Co5GaAs [P4/mmm] | PET-OMat-S (machine-learned potential) | stiffness matrix element C44: 79.93 GPa | Poisson's ratio (Hill): 0.360 | longitudinal wave velocity of the polycrystalline aggregate: 5.285 km/s | v_t (polycrystal): 2.472 km/s | elastic Debye temperature θ_D: 359.7 K
Ta₄Ir [I4/m] | PET-OMat-S (machine-learned potential) | mean atomic volume: 17.4 Å³ per atom
Fe₃Pt₂Ni [C2/m], at 3 GPa | hybrid DFT (HSE06) | calculated band-gap energy: 0.00 eV
SnPt₂Se₆ [C2/m], +1% uniaxial strain along [010] | rev-vdW-DF2 | mean atomic volume: 23.6 Å³ per atom
BeCaO₂ [I-42d] | DFT (PBEsol) | direction-averaged hole mass m_h (harmonic mean): 1.278 m_e
Hf₂V₃Os [R-3m] | DFT (PBEsol) (remark: doubtful: two programs disagree under PBEsol) | n(589 nm): 3.171 | extinction coefficient k at 589 nm: 4.132 | extinction coefficient k at 193 nm: 2.243
C₃Br₃N₃ [C2/c] | r2SCAN50+SOC | calculated minimum vertical band gap: 7.431 eV
NiAgF4 [C2/m], on the lattice of PdAgF4 | DFT (r2SCAN) (remark: doubtful: the cells may be in different spin or electronic states, so their differences needn't come from the stated change) | calculated band-gap energy: 0.00 eV
As [Pm-3m] | PET-OMAD-S (machine-learned potential) | mean atomic volume: 19.6 Å³ per atom; vs measured: As (R-3m): volume = 21.33 Å³/atom (78 K, diffraction)
BiVCl₆ [R-3] | DFT (PBEsol) | density of states N(E) averaged over approximately E_F ± 0.2 eV: 0.690 states/eV per atom | spin polarization near the Fermi level: 100 % | maximum atom-resolved spin moment: 1.805 Bohr magnetons
copper gallium sulfide (CuGaS₂) [Ima2] | DFT (PBEsol) | mean atomic volume: 18.7 Å³ per atom; vs measured: CuGaS2 (I-42d): volume = 18.72 Å³/atom (diffraction)
Ge₅Se₇ [C2/m], +3% uniaxial strain along [100], other dimensions held | DFT-LDA | calculated band-gap energy: 0.00 eV
La2FeTiSe6 [Fm-3m] | DFT (PBEsol) | formation energy: -1.11 eV per atom
Ni₆Au₂SnPb₁₁ [Pm] | r2SCAN+rVV10 | calculated band-gap energy: 0.00 eV
GeSi₅ [C222], +3% biaxial strain in the (001) plane | hybrid DFT (HSE06) | calculated minimum vertical band gap: 0.803 eV | direction-averaged hole mass m_h (harmonic mean): 0.201 m_e | strain energy: 19.30 meV atom⁻¹ | avg. in-plane stress (+ = tension): 4.924 GPa
Ir₃Rh₃Pt₂Al₈ [C2/m] | MS1 (remark: doubtful: it includes the strain energy of another functional's geometry) | formation energy: -1.09 eV per atom
InGaP2 [P3m1] | DFT (r2SCAN) | direction-averaged hole mass m_h (harmonic mean): 0.275 m_e
WCrPt₂ [Cmmm] | DFT (r2SCAN) (remark: not the ground state) | Poisson's ratio (Hill): 0.275 | longitudinal wave velocity of the polycrystalline aggregate: 4.788 km/s | v_t (polycrystal): 2.667 km/s | elastic Debye temperature θ_D: 358.6 K
Ni₄Cu₃ [I4/mmm], on the lattice of Zn4Cu3 | HSE12s (remark: doubtful: it relaxed to a cell whose proportions differ from the given one's by over 8%) | density of states N(E) averaged over approximately E_F ± 0.2 eV: 0.274 states/eV per atom | spin polarization near the Fermi level: -11.00 % | maximum atom-resolved spin moment: 1.018 Bohr magnetons
MgAu₂Ga [Fm-3m], +2.4% biaxial strain in the (001) plane | hybrid DFT (HSE06) (remark: doubtful) | average v_F: 14.01 10⁵ m/s
scheelite SrWO4 [I41/a], +1.5% uniaxial strain along [110] | DFT (r2SCAN) | strain energy: 0.998 meV atom⁻¹ | longitudinal stress in uniaxial tension (+) or compression (−): 1.481 GPa
Na₅CuN₂ [I4/mmm], at 2 GPa | DFT (r2SCAN) | volume change: -5.726 %
CsRb3Cu2Sn2 [Pm], -0.5% biaxial strain in the (010) plane | N12 | density of states N(E) averaged over approximately E_F ± 0.2 eV: 0.714 states/eV per atom
hexagonal iron germanide, +3% uniaxial strain along [0001] | DFT (r2SCAN) | total magnetic moment per atom: 1.14 μB per atom; vs measured: unstrained FeGe (B20, P213): saturation moment per atom = 0.5 μB (bulk, field-saturated helimagnet)
ordered La₂Ni₃AuSi₀.₅Ge₃.₅ [I-42m] | SevenNet-0 (machine-learned potential) | formation energy: -0.71 eV per atom
Ba₂AlO₄ [I4/mmm] | DFT (r2SCAN) | unit cell dimension a: 3.942 Å | lattice parameter c: 13.18 Å | theoretical density: 5.929 g/cm3 | average nearest-neighbor distance: 2.162 Å
Mn₄WIn₃ [P4/mmm] | DFT (PBEsol) | theoretical density: 10.15 g/cm3 | average nearest-neighbor distance: 2.687 Å | unit cell dimension a: 2.999 Å | lattice parameter c: 13.62 Å | avg. 1NN shell distance (Mn site): 2.812 Å
HgTl2PbBr4 [C2/m], -0.5% biaxial strain in the (100) plane | DFT (PBEsol) | effective mass of electrons: 0.29 m_e
Sr₂Mg₅Si₃ [P4mm] | r2SCAN+D4 | optical reflectivity at a wavelength of 589 nm: 47.33 % | n(589 nm): 3.933 | extinction coefficient k at 589 nm: 2.352 | n(193 nm): 0.646 | extinction coefficient k at 193 nm: 1.858
Bi₂Si₂O₇ [Fd-3m] | DFT (PBEsol) (remark: doubtful) | direction-averaged hole mass m_h (harmonic mean): 2.551 m_e
Y5Sn3 [P63/mcm] | DFT (r2SCAN) | theoretical density: 5.807 g/cm3 | average nearest-neighbor distance: 3.113 Å | unit cell dimension a: 8.955 Å | lattice parameter c: 6.593 Å | average Sn-site bond length (11 nearest neighbors): 3.366 Å; vs measured: a = 8.902, c = 6.536 Å (diffraction)
1T-PdSe2 [P-3m1] | PET-OMAD-S (machine-learned potential) | mean atomic volume: 19.0 Å³ per atom; vs measured: PdSe2 (Pbca): volume = 21.20 Å³/atom (diffraction)